Simulation summary

Ga4PAs3 [Amm2], +1.2% uniaxial strain along [100]; PBE+D3; theoretical energy gap 0.49 eV; vs experiment: Ga4PAs3 (alloy, F-43m): band gap 1.72 eV (film, photoluminescence)
zinc-blende boron monophosphide; DFT (LDA); formation energy per atom -0.45 eV/atom; vs experiment: formation enthalpy -115.5 kJ/mol (298 K, fluorine combustion calorimetry)
CuScOTe [Pmm2, No. 25], (001) in-plane biaxial strain of +2%; DFT-HSE06; theoretical Eg^dir 0.497 eV
TaNbC2 [R-3m], at 3 GPa; DFT-r2SCAN; density of electronic states g(E) within roughly 0.2 eV on either side of the Fermi level 0.322 states/eV per atom; average electron speed at the Fermi level 7.902 10⁵ m/s